First-principles data

HSE06 predicts that Ti3GeO [Pm-3m] (remark: doubtful) has a polycrystalline longitudinal sound velocity of 6.935 km s⁻¹, a transverse sound velocity v$_{t}$ of the polycrystalline aggregate of 4.174 km s⁻¹ and a Debye temperature from elastic constants of 573.6 K.

MACE-MPA-0 (machine-learned potential) predicts that ThRhAs [F$\bar{4}$3m, no. 216] (in the unit cell of ThRhSb) has a polycrystalline longitudinal sound velocity of 2.760 km s⁻¹, a transverse sound velocity v$_{t}$ of the polycrystalline aggregate of 1.159 km s⁻¹ and a Debye temperature from elastic constants of 133.7 K.

MACE-MPA-0 (machine-learned potential) gives PuCo$_{2}$ [Fd$\bar{3}$m, no. 227] a polycrystalline longitudinal sound velocity of 3.784 km s⁻¹, a transverse sound velocity v$_{t}$ of the polycrystalline aggregate of 1.555 km s⁻¹ and a Debye temperature from elastic constants of 212.8 K.

PBEsol predicts that MnPtZn$_{2}$ [I4/mmm, no. 139] (at 3 GPa) has a polycrystalline longitudinal sound velocity of 4.742 km s⁻¹, a transverse sound velocity v$_{t}$ of the polycrystalline aggregate of 2.385 km s⁻¹ and a Debye temperature from elastic constants of 335.4 K.

PET-OMat-S (machine-learned potential) gives YbAg$_{2}$ [Fd$\bar{3}$m, no. 227] a polycrystalline longitudinal sound velocity of 3.134 km s⁻¹, a transverse sound velocity v$_{t}$ of the polycrystalline aggregate of 1.348 km s⁻¹ and a Debye temperature from elastic constants of 164.5 K.

MACE-MPA-0 (machine-learned potential) predicts that PbO [Fm-3m] has a polycrystalline longitudinal sound velocity of 3.680 km s⁻¹, a transverse sound velocity v$_{t}$ of the polycrystalline aggregate of 1.794 km s⁻¹ and a Debye temperature from elastic constants of 227.5 K.

MACE-MPA-0+D3(BJ) (machine-learned potential) gives Ga$_{2}$Al$_{2}$BAs$_{5}$ [P1, no. 1] (P1 atomic arrangement with 63% mixed pairs) a polycrystalline longitudinal sound velocity of 5.239 km s⁻¹, a transverse sound velocity v$_{t}$ of the polycrystalline aggregate of 2.751 km s⁻¹ and a Debye temperature from elastic constants of 332.6 K.

PET-MAD-S 1.6 (machine-learned potential) gives Rb$_{2}$PdH$_{6}$ [Fm$\bar{3}$m, no. 225] a polycrystalline longitudinal sound velocity of 2.406 km s⁻¹, a transverse sound velocity v$_{t}$ of the polycrystalline aggregate of 0.950 km s⁻¹ and a Debye temperature from elastic constants of 124.8 K.

SevenNet-0 (machine-learned potential) gives L12 SnNi3 [Pm-3m] a polycrystalline longitudinal sound velocity of 5.073 km s⁻¹, a transverse sound velocity v$_{t}$ of the polycrystalline aggregate of 2.372 km s⁻¹ and a Debye temperature from elastic constants of 338.6 K.

PBEsol predicts that Co$_{5}$Hg [Cmmm, no. 65] has a polycrystalline longitudinal sound velocity of 5.185 km s⁻¹, a transverse sound velocity v$_{t}$ of the polycrystalline aggregate of 2.698 km s⁻¹ and a Debye temperature from elastic constants of 394.1 K.

PET-OMAD-S (machine-learned potential) gives ScHfIn$_{4}$ [F$\bar{4}$3m, no. 216] a polycrystalline longitudinal sound velocity of 3.963 km s⁻¹, a transverse sound velocity v$_{t}$ of the polycrystalline aggregate of 2.145 km s⁻¹ and a Debye temperature from elastic constants of 254.3 K.

PET-OMAD-S (machine-learned potential) predicts that NbZrAl4 [F-43m] has a polycrystalline longitudinal sound velocity of 6.823 km s⁻¹, a transverse sound velocity v$_{t}$ of the polycrystalline aggregate of 4.138 km s⁻¹ and a Debye temperature from elastic constants of 536.3 K.

PBEsol gives Fe$_{3}$CuPtNi$_{7}$ [Pmmm, no. 47] a polycrystalline longitudinal sound velocity of 5.859 km s⁻¹, a transverse sound velocity v$_{t}$ of the polycrystalline aggregate of 3.116 km s⁻¹ and a Debye temperature from elastic constants of 463.9 K.

MACE-MPA-0 (machine-learned potential) gives Fe$_{3}$As [Pm$\bar{3}$m, no. 221] a polycrystalline longitudinal sound velocity of 4.596 km s⁻¹, a transverse sound velocity v$_{t}$ of the polycrystalline aggregate of 2.123 km s⁻¹ and a Debye temperature from elastic constants of 309.7 K.

PET-OMat-S (machine-learned potential) gives NbCoCu$_{4}$ [F$\bar{4}$3m, no. 216] (in the unit cell of NbIrCu$_{4}$) a polycrystalline longitudinal sound velocity of 5.021 km s⁻¹, a transverse sound velocity v$_{t}$ of the polycrystalline aggregate of 2.513 km s⁻¹ and a Debye temperature from elastic constants of 357.3 K.

MEAM (force field) predicts that Cr3Co [Pm-3n] has a polycrystalline longitudinal sound velocity of 7.231 km s⁻¹, a transverse sound velocity v$_{t}$ of the polycrystalline aggregate of 4.432 km s⁻¹ and a Debye temperature from elastic constants of 632.2 K.

PET-OMat-S (machine-learned potential) gives Na$_{3}$ReH$_{6}$ [Fm$\bar{3}$m, no. 225] a polycrystalline longitudinal sound velocity of 3.926 km s⁻¹, a transverse sound velocity v$_{t}$ of the polycrystalline aggregate of 1.821 km s⁻¹ and a Debye temperature from elastic constants of 266.3 K.

HSE06 predicts that Ir$_{7}$Zn [Fm$\bar{3}$m, no. 225] has a polycrystalline longitudinal sound velocity of 5.459 km s⁻¹, a transverse sound velocity v$_{t}$ of the polycrystalline aggregate of 3.124 km s⁻¹ and a Debye temperature from elastic constants of 429.3 K.

PBEsol gives Zr$_{2}$CrMnFe$_{2}$ [Cmcm, no. 63] a polycrystalline longitudinal sound velocity of 5.723 km s⁻¹, a transverse sound velocity v$_{t}$ of the polycrystalline aggregate of 2.791 km s⁻¹ and a Debye temperature from elastic constants of 388.0 K.

PET-OMat-S (machine-learned potential) predicts that ZrIrCo$_{4}$ [F$\bar{4}$3m, no. 216] has a polycrystalline longitudinal sound velocity of 5.144 km s⁻¹, a transverse sound velocity v$_{t}$ of the polycrystalline aggregate of 2.641 km s⁻¹ and a Debye temperature from elastic constants of 374.6 K.

PBEsol gives EuZn [Pnma, no. 62] a polycrystalline longitudinal sound velocity of 2.651 km s⁻¹, a transverse sound velocity v$_{t}$ of the polycrystalline aggregate of 1.239 km s⁻¹ and a Debye temperature from elastic constants of 140.7 K.

PET-OMAD-S (machine-learned potential) gives SrAg$_{4}$Sn [F$\bar{4}$3m, no. 216] a polycrystalline longitudinal sound velocity of 3.547 km s⁻¹, a transverse sound velocity v$_{t}$ of the polycrystalline aggregate of 1.766 km s⁻¹ and a Debye temperature from elastic constants of 214.9 K.

MACE-MPA-0 (machine-learned potential) predicts that TiPdPb [F-43m] has a polycrystalline longitudinal sound velocity of 3.551 km s⁻¹, a transverse sound velocity v$_{t}$ of the polycrystalline aggregate of 1.627 km s⁻¹ and a Debye temperature from elastic constants of 197.6 K.

PBEsol predicts that InAl$_{2}$As$_{2}$Sb [Cm, no. 8] has a polycrystalline longitudinal sound velocity of 4.702 km s⁻¹, a transverse sound velocity v$_{t}$ of the polycrystalline aggregate of 2.609 km s⁻¹ and a Debye temperature from elastic constants of 290.3 K.

PBEsol predicts that VZnHgGa [I4/mmm] has a polycrystalline longitudinal sound velocity of 4.403 km s⁻¹, a transverse sound velocity v$_{t}$ of the polycrystalline aggregate of 2.324 km s⁻¹ and a Debye temperature from elastic constants of 310.9 K.

PBEsol predicts that HfPdMn [I4mm, no. 107] (remark: not the ground state) has a polycrystalline longitudinal sound velocity of 4.343 km s⁻¹, a transverse sound velocity v$_{t}$ of the polycrystalline aggregate of 2.187 km s⁻¹ and a Debye temperature from elastic constants of 289.3 K.

r2SCAN gives CaIn3 [Pm-3m] a polycrystalline longitudinal sound velocity of 3.445 km s⁻¹, a transverse sound velocity v$_{t}$ of the polycrystalline aggregate of 1.939 km s⁻¹ and a Debye temperature from elastic constants of 217.4 K.

In experiments on LuNiSb (F-43m), the longitudinal speed of sound is 4.5 km/s (polycrystal, 295 K, ultrasonic pulse measurement) and the transverse speed of sound is 2.585 km/s (polycrystal, 295 K, ultrasonic pulse measurement). AM05+U predicts that half-Heusler LuNiSb [F$\bar{4}$3m, no. 216] has a polycrystalline longitudinal sound velocity of 4.346 km s⁻¹, a transverse sound velocity v$_{t}$ of the polycrystalline aggregate of 2.523 km s⁻¹ and a Debye temperature from elastic constants of 311.2 K.

PET-OMat-S (machine-learned potential) gives Mg$_{4}$La$_{4}$CdHg$_{3}$In$_{4}$ [P$\bar{4}$3m, no. 215] (in the unit cell of Mg$_{4}$La$_{4}$Zn$_{3}$CdIn$_{4}$) a polycrystalline longitudinal sound velocity of 3.451 km s⁻¹, a transverse sound velocity v$_{t}$ of the polycrystalline aggregate of 1.666 km s⁻¹ and a Debye temperature from elastic constants of 189.8 K.

PBEsol predicts that FeCo$_{10}$Ni [Pmm2, no. 25] has a polycrystalline longitudinal sound velocity of 6.412 km s⁻¹, a transverse sound velocity v$_{t}$ of the polycrystalline aggregate of 3.433 km s⁻¹ and a Debye temperature from elastic constants of 522.1 K.

PET-MAD-S 1.6 (machine-learned potential) gives TaPd$_{7}$ [Fm$\bar{3}$m, no. 225] a polycrystalline longitudinal sound velocity of 4.721 km s⁻¹, a transverse sound velocity v$_{t}$ of the polycrystalline aggregate of 2.429 km s⁻¹ and a Debye temperature from elastic constants of 327.3 K.

PET-OMat-S (machine-learned potential) predicts that CsTaCl$_{6}$ [F$\bar{4}$3m, no. 216] has a polycrystalline longitudinal sound velocity of 1.444 km s⁻¹, a transverse sound velocity v$_{t}$ of the polycrystalline aggregate of 0.649 km s⁻¹ and a Debye temperature from elastic constants of 64.87 K.